compound & symmetry & system & functional & remark & highest-frequency Γ mode without LO–TO splitting [cm^-1] & experiment \\
\hline
AuInO₂ & No. 194 & - & PET-OMAD-S (machine-learned potential) & without LO-TO splitting & 646 & - \\
L21 ScPd₂In & - & - & PET-OMAD-S (machine-learned potential) & without LO-TO splitting & 213 & - \\
rhombohedral KNbO₃ & - & under 2 GPa & DFT-PBEsol & without LO-TO splitting & 567 & KNbO3 (R3m) at ambient pressure: highest zone-centre phonon = 600 cm⁻¹ (A1(TO) frequency) \\
CsBi & No. 123 & - & DFT-PBEsol & without LO-TO splitting & 90 & - \\
NaIn & No. 227 & (001) biaxial strain, ε = +2.4% & DFT-r2SCAN & without LO-TO splitting & 172 & - \\
TlYS2 & R-3m & on the lattice of KYS2 & DFT (LDA) & without LO-TO splitting & 271 & - \\
B1 YS & - & +2% [110] uniaxial strain & DFT-PBEsol & without LO-TO splitting & 300 & - \\
CdHgZnTe₃ & No. 156 & - & PET-OMAD-S (machine-learned potential) & without LO-TO splitting & 179 & - \\
AuGa2 & Fm-3m & +1.2% uniaxial strain along [001] & DFT-r2SCAN & without LO-TO splitting & 151 & - \\
CaAl2Ga2 & P-3m1 & - & DFT-r2SCAN & without LO-TO splitting & 260 & - \\
HgZnSe₂ & No. 160 & - & PET-OMAD-S (machine-learned potential) & without LO-TO splitting & 208 & - \\
chalcopyrite AgInS₂ & - & - & PET-OMAD-S (machine-learned potential) & without LO-TO splitting & 311 & - \\